Computed values

- hexagonal SiC (P6₃/mmc, No. 194): DFT-PBEsol average volume per atom 8.3 Å^3/atom [experimental value: SiC (24-layer polytype, R3m): volume = 10.37 Å³/atom (diffraction)]
- B2SbAs (P-4m2): DFT-PBE average volume per atom 16.1 Å^3/atom
- tetragonal ordered Hf₀.₅Ti₀.₅Se₂ (P4̄m2, No. 115): MACE-MPA-0 (machine-learned potential) average volume per atom 22.8 Å^3/atom
- PbSn4S5 (I4/mmm): MACE-MPA-0 (machine-learned potential) average volume per atom 25.5 Å^3/atom
- tetragonal YAlO₃ (I4/mcm, No. 140): DFT-r2SCAN average volume per atom 10.0 Å^3/atom [experimental value: YAlO3 (P63/mmc): volume = 12.34 Å³/atom (diffraction)]
- hexagonal SrMg₃ (P6₃/mmc, No. 194), +0.75% biaxial strain in the (0001) plane: MACE-MPA-0 (machine-learned potential) average volume per atom 30.2 Å^3/atom
- trigonal ordered ZnS₀.₆₂₅Se₀.₃₇₅ (P3m1, No. 156): DFT-PBEsol average volume per atom 20.4 Å^3/atom
- hexagonal MoSSe (P6̄m2, No. 187), +2% biaxial strain in the (0001) plane: DFT (LDA) average volume per atom 18.6 Å^3/atom
- hcp Tc: SCAN average volume per atom 14.1 Å^3/atom [experimental value: volume = 14.30 Å³/atom (diffraction)]
- tetragonal SnZnTe₂ (I4/mcm, No. 140): DFT-PBE average volume per atom 29.3 Å^3/atom
- monoclinic VPt₃S₈ (P2/m, No. 10): PBE+D3(BJ) average volume per atom 17.4 Å^3/atom
- rhombohedral ordered InP₀.₅Sb₀.₅ (R3m, No. 160), -1.5% uniaxial strain along [0001]: DFT-r2SCAN average volume per atom 30.1 Å^3/atom
- monoclinic ordered Si₀.₃Ge₀.₇ (Cm, No. 8): optB88-vdW average volume per atom 22.9 Å^3/atom
- tetragonal SnZnO₂ (P4mm, No. 99), at 2 GPa: SevenNet-0+D3(BJ) (machine-learned potential) average volume per atom 14.3 Å^3/atom
- LiNbO3-type ZnGeO3 (R3c), -1% biaxial strain in the (0001) plane: PBE+D3 average volume per atom 9.8 Å^3/atom
- InBN2 (P-6m2): DFT (LDA) average volume per atom 11.0 Å^3/atom
- hexagonal LiAgSn (P6₃/mmc, No. 194): MACE-MPA-0 (machine-learned potential) average volume per atom 20.0 Å^3/atom
- hexagonal Zr₃Al₃C₅ (P6₃/mmc, No. 194), +2% uniaxial strain along [0001]: DFT-PBEsol average volume per atom 12.2 Å^3/atom
- PdNi3Ge4 (Pm): PET-OMat-S (machine-learned potential) average volume per atom 14.4 Å^3/atom
- tetragonal PbGeO₂ (P4/nmm, No. 129): rev-vdW-DF2 average volume per atom 17.3 Å^3/atom
- tetragonal YSc₄N₅ (I4/m, No. 87), +2% biaxial strain in the (110) plane: DFT-PBEsol average volume per atom 12.2 Å^3/atom
- cubic ordered Mg₀.₇₅Zn₀.₂₅O (Pm3̄m, No. 221), -1.6% biaxial strain in the (001) plane: PET-MAD-S 1.6 (machine-learned potential) average volume per atom 9.2 Å^3/atom
- Cu4In3GaO8 (P2/m), at 3 GPa: MACE-MPA-0 (machine-learned potential) average volume per atom 13.3 Å^3/atom
- ZrTiO4 (Cmmm), -1.6% biaxial strain in the (100) plane: DFT (LDA) average volume per atom 11.0 Å^3/atom